Calculated properties

As measured, unstrained SrTiO3 (Pm-3m) has a volume of 11.91 Å³/atom (diffraction). Calculations on cubic strontium titanate [Pm$\bar{3}$m, no. 221] (-1.2% (111) biaxial strain) with PBEsol yield a volume per atom of 12 A^3/atom.